Computed values

Within PET-OMAD-S (machine-learned potential), Al4P2AsSb (P-42m) is found to have a ΔE_f of -0.38 eV per atom.

trigonal ordered W0.25Mo0.75S1.5Se0.5 (P3m1) (+4.5% biaxial strain in the (0001) plane) was studied in GFN1-xTB (tight binding), where its strain energy equals 40.03 meV/atom and its mean biaxial stress (tension positive) equals 7.360 GPa.

Within HSE06@PBE, GeSi3O8 (P2/m) (on the lattice of ZrSi3O8) is found to have a computed smallest valence-to-conduction band gap at the same k-point of 4.265 eV.

Within PBE+D3(BJ), tetragonal antimony sesquioxide (P4_2/mcm) (remark: doubtful: it includes the strain energy of another functional's geometry) is found to have a ΔE_f of -1.02 eV per atom. When Sb2O3 (phase not stated) is measured, the formation enthalpy is -165.4 kcal/mol (291 K).

rhombohedral sodium lutetium sulfide (R-3m) (+1.5% uniaxial strain along [1-100]) was studied in r2SCAN, where its mean strain normal to the load axis equals -0.329 %.

Within HSE06, orthorhombic ordered PbZr0.5Ti0.5O3 (Pmm2) (-0.5% biaxial strain in the (001) plane) is found to have a computed band gap of 3.45 eV.

Within PBEsol, V2CO (R-3m) (-3% biaxial strain in the (0001) plane) is found to have a DOS within ~0.2 eV of E_F of 0.553 states/eV per atom, an average band velocity magnitude at E_F of 3.947 10⁵ m/s, a strain energy of 27.53 meV/atom and a mean biaxial stress (tension positive) of -16.75 GPa.

trigonal Ge2As2Te5 (P-3m1) (+4.5% biaxial strain in the (0001) plane) was studied in LDA (remark: doubtful: the gap is so narrow that the bands may be crossed or inverted), where its computed smallest valence-to-conduction band gap at the same k-point equals 0.255 eV.

rock-salt BaSe (Fm-3m) (+3.6% uniaxial strain along [111], other dimensions held) was studied in PBE0, where its computed band gap equals 3.54 eV. When unstrained BaSe (Fm-3m) is measured, the band gap is 3.6 eV.

Within PBE, Ge3Si (P63mc) is found to have a volume of 22.8 Å³/atom.

Within RPBE+U, a 2D sheet of NiO8Cl2 (+0.5% biaxial strain in its plane) is found to have an electron affinity (EA) of 4.50 eV.

Within PBEsol, normal spinel dimagnesium titanate (at 2.5 GPa) is found to have a lattice parameter along the a axis of 8.337 angstrom, a ρ_calc of 3.678 g/cm³, a ⟨d_NN⟩ of 1.899 angstrom, a smallest first-neighbour distance of oxygen of 1.831 angstrom, a longest O bond length in the first coordination shell of 1.831 angstrom and a relative volume change of -1.499 %. As measured, Mg2TiO4 (cubic, Fd-3m) at ambient pressure has a density of 3520 kg/m³. As measured, Mg2TiO4 (spinel, Fd-3m) at ambient pressure has a = 8.41 Å.

Ca2GaTaO6 (I4/m) (on the lattice of Sr2GaTaO6) was studied in PBEsol, where its ⟨d_NN⟩ equals 2.091 angstrom and its avg. NN distance at the Ca site (12 neighbors) equals 2.798 angstrom.

Within PBE, monoclinic CoNiAl2 (P2/m) (-1.5% biaxial strain in the (010) plane) is found to have a DOS within ~0.2 eV of E_F of 0.702 states/eV per atom, an average band velocity magnitude at E_F of 3.438 10⁵ m/s, a degree of spin polarisation around E_F of -32.33 %, a largest single-site spin moment (m_max) of 0.606 μB, a strain energy of 4.398 meV/atom and a mean biaxial stress (tension positive) of -3.873 GPa.

Within PBEsol, BaCaAs (I4/mmm) (remark: without LO-TO splitting) is found to have a highest-frequency Γ mode without LO–TO splitting of 206 cm^-1.

rhombohedral YSc2In2N5 (R-3m) (-0.8% biaxial strain in the (0001) plane) was studied in PBE, where its m_e* equals 0.34 m_0.

Within PBEsol, cristobalite-type boron orthophosphate (-1.6% biaxial strain in the (001) plane) is found to have an ε(0) of 4.9.

Within r2SCAN, LiNbO2S (Cc) is found to have a m_e* of 0.66 m_0.

Within PET-OMat-S (machine-learned potential), orthorhombic CuVOSe (Pmm2) (remark: doubtful: it relaxed to a cell whose proportions differ from the given one's by over 8%; without LO-TO splitting) is found to have a highest-frequency Γ mode without LO–TO splitting of 504 cm^-1.

trigonal Al3AsSb2 (P3m1) was studied in PBE, where its volume equals 27.9 Å³/atom.

hexagonal Ge2Sb2Te5 (P-3m1) (-2.4% biaxial strain in the (0001) plane) was studied in rVV10, where its lattice parameter along the a axis equals 4.244 angstrom, its unit-cell parameter c equals 17.80 angstrom, its ρ_calc equals 6.142 g/cm³, its ⟨d_NN⟩ equals 3.013 angstrom, its smallest first-neighbour distance of tellurium equals 3.002 angstrom and its longest Te bond length in the first coordination shell equals 3.233 angstrom. When unstrained Ge2Sb2Te5 (stable trigonal, P-3m1) is measured, a = 4.2, c = 17.2 Å (electron diffraction). When unstrained Ge2Sb2Te5 (trigonal, P-3m1) is measured, the density is 6.441 g/cm³ (X-ray density).

tetragonal PbSrNb2O6 (P4/mmm) was studied in PBE, where its ΔE_f equals -2.44 eV per atom.

Within WC, cubic ScAg2Mg (Fm-3m) (-3.6% biaxial strain in the (110) plane, other dimensions held) is found to have a DOS within ~0.2 eV of E_F of 0.623 states/eV per atom and an average band velocity magnitude at E_F of 5.318 10⁵ m/s.

Within PBE+U, orthorhombic CsKCrF5 (Cmcm) is found to have a magnetic moment per atom of 0.38 μ_B/atom.